[PBE] GeN4Si2 in Pm, +2.4% biaxial strain in the (100) plane: mean electron effective mass = 0.39 m_e
[PBEsol] N2SiZn in R3m: mean electron effective mass = 0.22 m_e
[PBEsol] strontium gallium arsenide (SrGa2As2) in P2_1/c: mean electron effective mass = 0.31 m_e
[PBE] strontium tin oxide (SrSn3O4) in Cm: mean electron effective mass = 0.67 m_e
[PBEsol+U] hafnium tin oxide (HfSn3O8) in C222: mean electron effective mass = 0.32 m_e
[vdW-DF-cx] GeO4Ti in Pnc2, on the lattice of SnGeO4: mean electron effective mass = 1.25 m_e
[PBEsol] GeHfO8SnZr in I-4: mean electron effective mass = 0.53 m_e
[PBE] N2O3Zr3 in Cmcm: mean electron effective mass = 0.88 m_e
[GFN1-xTB (tight binding)] Mo2S7SeW2 in Cm: mean electron effective mass = 0.85 m_e
[r²SCAN] stishovite (O2Si): mean electron effective mass = 0.43 m_e; vs experimental value: O2Si (amorphous): electron mass 0.5 m_e (film, tunnelling effective mass, thermally grown thin oxide, Fowler-Nordheim tunnelling)
[PBEsol] AlN8O6Si6Y3 in Cm: mean electron effective mass = 0.51 m_e
[PBE] ordered GaSe0.25S0.75 in P3m1, +0.75% biaxial strain in the (0001) plane: mean electron effective mass = 0.17 m_e
[r²SCAN] Sc2InGaO6 in Cm, +1.5% uniaxial strain along [010], other dimensions held: mean electron effective mass = 0.46 m_e
[PBE] orthorhombic FeS2, +2% biaxial strain in the (001) plane, other dimensions held: mean electron effective mass = 1.49 m_e
[GLLB-SC] elpasolite Cl6Cs2LiY in Fm-3m: mean electron effective mass = 1.17 m_e
[PBE] wurtzite SZn, -1.5% uniaxial strain along [1-100]: mean electron effective mass = 0.17 m_e; vs experimental value: unstrained SZn (P63mc): electron mass 0.28 m_e (experimental value quoted from Madelung's 1992 compilation)
[PBE] BaSrHfTiO6 in Pmm2: mean electron effective mass = 0.70 m_e
[vdW-DF2] CdZn3O4 in Amm2, -0.5% biaxial strain in the (001) plane: mean electron effective mass = 0.09 m_e
[PBE] HfZr2TiO8 in P-4m2: mean electron effective mass = 1.29 m_e
[r²SCAN] ordered Sn0.5Si0.5O2 in P2_1/c, +1.2% biaxial strain in the (001) plane: mean electron effective mass = 0.31 m_e
[rev-vdW-DF2] FNPbSn in Amm2: mean electron effective mass = 0.25 m_e
[PBEsol] scandium indium gallium nitride (Sc3InGa2N6) in C2/c (remark: doubtful): mean electron effective mass = 0.59 m_e
[PBE] N2OSi2 in Cmc2_1, -1% uniaxial strain along [100]: mean electron effective mass = 0.46 m_e
[PBEsol] B-O5Ta2, -1.2% biaxial strain in the (001) plane: mean electron effective mass = 1.50 m_e
[PBEsol] Cd4S6Si in Cc, +4.5% shear strain between [010] and [001]: mean electron effective mass = 0.18 m_e
[LDA] silver tantalum oxide (AgTaO3) in R-3c, +1.5% uniaxial strain along [0001], other dimensions held: mean electron effective mass = 0.43 m_e
[r²SCAN] BiCuOSe in P4/nmm, -3% biaxial strain in the (110) plane, other dimensions held (remark: doubtful): mean electron effective mass = 0.24 m_e
[PBE] lutetium scandium tantalum oxide (LuScTa2O8) in C2, -1% biaxial strain in the (001) plane (remark: doubtful): mean electron effective mass = 1.43 m_e
[PBE] ordered Sn0.5Ge0.5Se in Pmn2_1 (remark: doubtful): mean electron effective mass = 0.22 m_e
[GLLB-SC] gallium aluminum arsenide (Ga2AlAs3) in P3m1: mean electron effective mass = 0.07 m_e
[PBE] KMoS2 in P-1, -2% uniaxial strain along [100]: mean electron effective mass = 0.56 m_e
[GLLB-SC] sodium indium telluride (NaInTe2) in I4/mcm: mean electron effective mass = 0.26 m_e